Simulation summary

Compound  Space group  System  Method  Remark  Volume [Å³ per atom]  expt.
tetragonal ZnBeSe₂  I-42d, no. 122  -  HSE  -  19.8  -
orthorhombic RhLi₃O₄  Cmmm, no. 65  biaxially strained by -1% in the (010) plane  r²SCAN+D3(BJ)  -  8.5  -
tetragonal CuK₄RbO₂S  P4/mmm, no. 123  -  MACE-MPA-0 (machine-learned potential)  -  27.9  -
AlB2-type manganese diboride  -  under uniaxial strain of +1.5% in the [1-100] direction  r²SCAN  -  8.0  unstrained MnB2 (P6/mmm): volume = 7.93 Å³/atom (diffraction)
TiCd2  P4/nmm  -  PET-MAD-S 1.6 (machine-learned potential)  -  19.6  -
monoclinic AlPd₂Mg₂  C2/m, no. 12  -  EAM (force field)  doubtful: it relaxed to a cell whose proportions differ from the given one's by over 8%  19.2  -
cubic ordered Mg₀.₂₅Cd₀.₇₅O  P-43m, no. 215  under uniaxial strain of +1.5% in the [110] direction  GGA-PBEsol  -  15.0  -
cubic antiperovskite AuCa₃N  -  under uniaxial strain of -1.2% in the [001] direction  HSE  -  22.4  unstrained AuCa3N (Pm-3m): volume = 22.42 Å³/atom (diffraction)